{"formula": "In3Ga5Al2As10", "sg": "Pm", "xc": "DFT-PBE", "calculated bandgap [eV]": 0.00}
{"formula": "Ag3O4", "sg": "P21/c", "case": "neutral point defect v(Ag) (site 2 of 2), 28-atom simulation cell", "xc": "DFT-PBEsol", "near-Fermi-level density of states (DOS, window half-width ≈ 0.4 eV) [states/eV per atom]": 0.334}
{"formula": "Ga2TeSe", "sg": "R3m", "case": "sheet, 2 layers", "xc": "DFT-HSE06", "remark": "doubtful", "ionization potential [eV]": 5.22}
{"formula": "Cu2GeTe3", "sg": "Imm2", "case": "(100) facet, 6.4 Å slab", "xc": "rev-vdW-DF2", "remark": "doubtful: it includes the strain energy of another functional's geometry", "surface energy γ [J/m²]": 0.45}
{"formula": "ordered Hf0.6Zr0.4N", "sg": "C2/m", "xc": "DFT-PBE", "cell volume per atom [A^3/atom]": 11.9}
{"formula": "Eu2HgCd", "sg": "I4/mmm", "xc": "DFT-PBE", "cell volume per atom [A^3/atom]": 29.8}
{"formula": "WTiO4", "sg": "Cmmm", "case": "(010) facet, 3.4 Å slab", "xc": "optB88-vdW", "near-Fermi-level density of states (DOS, window half-width ≈ 0.2 eV) [states/eV per atom]": 0.716}
{"formula": "PtNiSi2", "sg": "Pmn21", "case": "(100) facet, 5.2 Å slab", "xc": "DFT-PBEsol", "surface energy γ [J/m²]": 1.85}
{"formula": "YIn2N3", "sg": "Immm", "xc": "DFT-PBE", "calculated bandgap [eV]": 0.33}
{"formula": "ordered PbSe0.6Te0.4", "sg": "C2/m", "case": "(100) facet, 6.5 Å slab", "xc": "DFT-HSE06", "electron affinity [eV]": 4.11}
{"formula": "YbTlSSe", "sg": "R3m", "case": "(11-20) facet, 4.2 Å slab", "xc": "DFT-PBE", "electron work function [eV]": 4.84}
{"formula": "ordered AlSe0.5S0.5", "case": "neutral point defect Al(Se) in a sheet, pure-element reservoirs, 36-atom supercell", "xc": "rSCAN", "remark": "doubtful: it includes the strain energy of another functional's geometry", "formation energy E_f [eV]": 4.54}
{"formula": "Y2ScInN4", "sg": "I-4m2", "case": "(100) facet, 7.2 Å slab", "xc": "PBE0+D3(BJ)", "ionization potential [eV]": 4.50}
{"formula": "theta-TaN", "case": "(11-20) facet, 10.2 Å slab", "experimental value": "TaN (phase not stated): work function = 4.3 eV (film, approximate, gate metal)", "xc": "DFT-PBE", "electron work function [eV]": 4.42}
{"formula": "2H-SiC", "sg": "P63mc", "case": "(10-10) facet, slab thickness 8.0 Å, H-passivated", "xc": "DFT-PBEsol", "ionization potential [eV]": 4.99}
{"formula": "ordered Nb0.8Ta0.2C", "sg": "Amm2", "xc": "PET-MAD-S 1.6 (machine-learned potential)", "bulk elastic modulus [GPa]": 231}
{"formula": "InGa2Al2SbAs4", "sg": "Cm", "xc": "DFT-PBE", "InGa2Al2Sb5–InGa2Al2As5 mixing energy (Cm endmembers as reference) [meV per atom]": 12.48}
{"formula": "Al2InB3N6", "sg": "P31m", "xc": "PET-MAD-S 1.6 (machine-learned potential)", "E_form [eV per atom]": -0.72}
{"formula": "FeMo2Ni2", "sg": "C2/m", "xc": "PET-OMat-S (machine-learned potential)", "remark": "not the ground state", "bulk elastic modulus [GPa]": 218}
{"formula": "wurtzite ZnTe", "experimental value": "volume = 27.59 Å³/atom (diffraction)", "xc": "DFT-PBEsol", "cell volume per atom [A^3/atom]": 27.9}
{"formula": "ordered AlP0.5Sb0.5", "sg": "P-4m2", "case": "point defect Ge(Sb), sublattice concentration 1/8", "xc": "DFT-PBEsol", "energy of substitution [eV]": 0.71}
{"formula": "AlVSe2Te2", "sg": "Pm", "xc": "DFT (LDA)", "calculated bandgap [eV]": 0.00}
{"formula": "Fe3Ni2", "sg": "P4/mmm", "xc": "DFT-PBE", "lattice parameter a [Å]": 2.500, "c-axis lattice parameter [Å]": 18.25}
{"formula": "SnSSe", "sg": "P63mc", "case": "with +1.6% equibiaxial strain parallel to (0001) in the ordered crystal's frame", "xc": "PBE+D3(BJ)", "lattice parameter a [Å]": 3.814, "c-axis lattice parameter [Å]": 11.60}